LDA predicts that Ti4WC2N3 (No. 160) has an average volume per atom of 9.5 Å³ per atom.

PBEsol gives face-centered cubic gold an average volume per atom of 17.0 Å³ per atom. Experiment gives it a volume of 16.88 Å³/atom (293 K, diffraction).

MACE-MPA-0 (machine-learned potential) predicts that famatinite Cu3SbS4 has an average volume per atom of 19.9 Å³ per atom. Experimentally, Cu3SbS4 (I-42m) has a volume of 19.55 Å³/atom (diffraction).

PBEsol gives Ti3V2N5 (R-3m) (at 15 GPa) an average volume per atom of 8.6 Å³ per atom.

PBE predicts that zincblende indium(III) phosphide (No. 216) (biaxial ε∥ = +1%, (001) plane) has an average volume per atom of 26.7 Å³ per atom. When unstrained InP (F-43m) is measured, the volume is 25.41 Å³/atom (diffraction).

r2SCAN gives lanthanum copper oxyselenide (No. 129) an average volume per atom of 18.1 Å³ per atom. In the lab, LaCuOSe (P4/nmm) shows a volume of 18.19 Å³/atom (diffraction).

PBE predicts that TiTaRu4 (No. 216) has an average volume per atom of 15.5 Å³ per atom.

PBEsol gives LiLaBi2 (No. 129) (-1.5% uniaxial strain parallel to [110]) an average volume per atom of 27.3 Å³ per atom.